Calculated properties

Q: What does r2SCAN+D3(BJ) give for 1T-HfTe₂ (#164) (P = 1.5 GPa)?
A: The lattice constant a is 3.929 Å, the lattice constant c is 6.561 Å, the density is 8.209 g/cm³, the mean distance to the nearest neighbour is 2.865 Å, the shortest distance from Hf to its first shell of neighbours is 2.865 Å and the longest distance from Hf to its first shell of neighbours is 2.865 Å.
Measurements on HfTe2 (CdI2 type, P-3m1) at ambient pressure find a = 3.951, c = 6.659 Å.

Q: What does r2SCAN meta-GGA give for rutile-type ZrO₂ (#136) ((001) in-plane biaxial strain of +3%)?
A: The lattice constant a is 5.016 Å, the lattice constant c is 3.204 Å, the density is 5.077 g/cm³, the mean distance to the nearest neighbour is 2.112 Å, the shortest distance from O to its first shell of neighbours is 2.112 Å and the longest distance from O to its first shell of neighbours is 2.170 Å.
When unstrained ZrO2 (monoclinic, P21/c) is measured, the density is 5.7 g/cm³ (given as specific gravity).

Task: estimate the r2SCAN meta-GGA result for TiNbMoZn (P4mm).
Answer: lattice constant a 3.260 Å, lattice constant c 6.025 Å, density 7.837 g/cm³, mean distance to the nearest neighbour 2.733 Å, shortest distance from Mo to its first shell of neighbours 2.726 Å and longest distance from Mo to its first shell of neighbours 3.260 Å

Q: What does r2SCAN meta-GGA give for SbInO₃ (#33)?
A: The lattice constant a is 5.944 Å, the lattice constant b is 5.390 Å, the lattice constant c is 8.633 Å, the density is 6.835 g/cm³ and the mean distance to the nearest neighbour is 2.067 Å.

Q: What does r2SCAN meta-GGA give for Sc2AuIn (P4/mmm) (at 1 GPa)?
A: The lattice constant a is 3.356 Å, the lattice constant c is 7.345 Å, the density is 8.064 g/cm³ and the mean distance to the nearest neighbour is 2.959 Å.

Q: What does r2SCAN meta-GGA give for Nb₂W₃Mo₄ (#164) ((0001) in-plane biaxial strain of -0.5%)?
A: The lattice constant a is 4.469 Å, the lattice constant c is 8.371 Å, the density is 12.86 g/cm³, the mean distance to the nearest neighbour is 2.731 Å, the shortest distance from W to its first shell of neighbours is 2.722 Å and the longest distance from W to its first shell of neighbours is 3.179 Å.

Task: estimate the r2SCAN+rVV10 result for AlBN₂ (#6) (+1% [100] uniaxial strain).
Answer: lattice constant a 3.158 Å, lattice constant b 2.781 Å, lattice constant c 4.431 Å, density 2.874 g/cm³, mean distance to the nearest neighbour 1.528 Å and shortest distance from N to its first shell of neighbours 1.369 Å

Q: What does r2SCAN meta-GGA give for Ca₂CuO₃ (#71) (-2% [100] uniaxial strain)?
A: The lattice constant a is 3.183 Å, the lattice constant b is 3.790 Å, the lattice constant c is 12.13 Å, the density is 4.349 g/cm³, the mean distance to the nearest neighbour is 2.051 Å and the shortest distance from Cu to its first shell of neighbours is 1.895 Å.
Experimentally, Ca2CuO3 (Immm) has a = 3.259, b = 3.779, c = 12.239 Å (diffraction, on the paper's own axes). Experimentally, unstrained Ca2CuO3 (Immm) has a density of 4.28 g/cm³ (single crystal, directly measured density).

Task: estimate the r2SCAN meta-GGA result for Nb₂W₅ (#166) ((0001) in-plane biaxial strain of +1%).
Answer: lattice constant a 4.571 Å, lattice constant c 19.25 Å, density 15.81 g/cm³, mean distance to the nearest neighbour 2.721 Å, shortest distance from Nb to its first shell of neighbours 2.768 Å and longest distance from Nb to its first shell of neighbours 2.807 Å

Q: What does r2SCAN meta-GGA give for double perovskite MgLa₂GeO₆?
A: The lattice constant a is 5.521 Å, the lattice constant c is 13.33 Å, the density is 6.663 g/cm³ and the mean distance to the nearest neighbour is 2.019 Å.

Task: estimate the r2SCAN meta-GGA result for La₃Cu (#123).
Answer: lattice constant a 3.688 Å, lattice constant c 9.004 Å, density 6.511 g/cm³ and mean distance to the nearest neighbour 3.278 Å

Task: estimate the r2SCAN meta-GGA result for AgCu₂I₄ (#111) ((001) in-plane biaxial strain of -2.4%).
Answer: lattice constant a 5.843 Å, lattice constant c 6.587 Å, density 5.483 g/cm³, mean distance to the nearest neighbour 2.611 Å, shortest distance from Ag to its first shell of neighbours 2.793 Å and longest distance from Ag to its first shell of neighbours 2.793 Å

Q: What does HSE06 hybrid DFT give for CdZnSSe (#156)?
A: The lattice constant a is 4.093 Å, the lattice constant c is 20.12 Å, the density is 4.928 g/cm³, the mean distance to the nearest neighbour is 2.454 Å, the shortest distance from Cd to its first shell of neighbours is 2.527 Å and the longest distance from Cd to its first shell of neighbours is 2.656 Å.

Task: estimate the r2SCAN meta-GGA result for monoclinic CaGe₂O₅ ((001) in-plane biaxial strain of +1%).
Answer: lattice constant a 6.624 Å, lattice constant b 8.875 Å, lattice constant c 6.877 Å, density 4.767 g/cm³, mean distance to the nearest neighbour 1.841 Å and shortest distance from Ca to its first shell of neighbours 2.300 Å
When unstrained CaGe2O5 (phase not stated) is measured, the density is 4.86 g/cm³.

Q: What does r2SCAN meta-GGA give for CaMg5P4 (P-3m1) (+0.8% biaxial strain in the (0001) plane)?
A: The lattice constant a is 4.221 Å, the lattice constant c is 13.43 Å, the density is 2.288 g/cm³, the mean distance to the nearest neighbour is 2.632 Å, the shortest distance from Ca to its first shell of neighbours is 3.010 Å and the longest distance from Ca to its first shell of neighbours is 3.010 Å.

Q: What does r2SCAN meta-GGA give for AlB2-type VB₂ (-1.5% [0001] uniaxial strain)?
A: The lattice constant a is 2.992 Å, the lattice constant c is 2.969 Å, the density is 5.235 g/cm³, the mean distance to the nearest neighbour is 1.911 Å, the shortest distance from B to its first shell of neighbours is 1.727 Å and the longest distance from B to its first shell of neighbours is 1.727 Å.
In experiments on unstrained VB2 (P6/mmm), a = 2.998 Å. In experiments on unstrained VB2 (hexagonal, P6/mmm), the density is 5.1 g/cm³ (theoretical density).

Q: What does r2SCAN meta-GGA give for RbNaTeCl6 (P312) (-3.6% uniaxial strain along [1-100])?
A: The lattice constant a is 6.848 Å, the lattice constant c is 7.188 Å, the density is 2.487 g/cm³, the mean distance to the nearest neighbour is 2.664 Å, the shortest distance from Na to its first shell of neighbours is 2.769 Å and the longest distance from Na to its first shell of neighbours is 2.792 Å.

Q: What does r2SCAN+rVV10 give for ZrHf2SSe5 (P3m1)?
A: The lattice constant a is 3.746 Å, the lattice constant c is 18.43 Å, the density is 6.487 g/cm³, the mean distance to the nearest neighbour is 2.648 Å, the shortest distance from Hf to its first shell of neighbours is 2.667 Å and the longest distance from Hf to its first shell of neighbours is 2.667 Å.

Q: What does r2SCAN+D3(BJ) give for GaAlSeS (P3m1)?
A: The lattice constant a is 3.667 Å, the lattice constant c is 7.931 Å, the density is 3.735 g/cm³, the mean distance to the nearest neighbour is 2.383 Å, the shortest distance from Se to its first shell of neighbours is 2.439 Å and the longest distance from Se to its first shell of neighbours is 2.439 Å.

Q: What does rVV10 give for I₂Br (#5)?
A: The lattice constant a is 6.898 Å, the lattice constant b is 5.376 Å, the lattice constant c is 13.04 Å, the density is 4.685 g/cm³, the mean distance to the nearest neighbour is 2.817 Å and the mean distance from Br to its 2 nearest neighbours is 2.795 Å.

Q: What does HSE06+D3 give for PtN₂O₂ (#166) (P = 2 GPa)?
A: The lattice constant a is 3.109 Å, the lattice constant c is 23.16 Å, the density is 6.553 g/cm³, the mean distance to the nearest neighbour is 1.649 Å, the shortest distance from Pt to its first shell of neighbours is 2.015 Å and the longest distance from Pt to its first shell of neighbours is 2.015 Å.

Q: What does HSE06 hybrid DFT give for Cs₂LiAlCl₆ (#225) ((111) in-plane biaxial strain of +0.75%)?
A: The lattice constant a is 10.19 Å, the density is 3.214 g/cm³, the mean distance to the nearest neighbour is 2.641 Å, the shortest distance from Al to its first shell of neighbours is 2.355 Å, the longest distance from Al to its first shell of neighbours is 2.355 Å and the strain normal to the (111) plane is -0.330 %.

Q: What does r2SCAN meta-GGA give for vacancy-ordered double perovskite Cs₂TeCl₆ (#225)?
A: The lattice constant a is 10.54 Å, the density is 3.433 g/cm³ and the mean distance to the nearest neighbour is 2.816 Å.
Experiment gives Cs2TeCl6 (Fm-3m) a = 10.467 Å (single crystal, 293 K, single-crystal X-ray diffraction) and a density of 3.51 g/cm³ (cubic).

Q: What does r2SCAN meta-GGA give for alpha-Ga₂O₃?
A: The lattice constant a is 4.985 Å, the lattice constant c is 13.44 Å, the density is 6.457 g/cm³ and the mean distance to the nearest neighbour is 1.925 Å.
As measured, it has a = 4.982, c = 13.433 Å (powder) and a density of 6.4762 g/cm³ (α (corundum type), 297 K, X-ray density).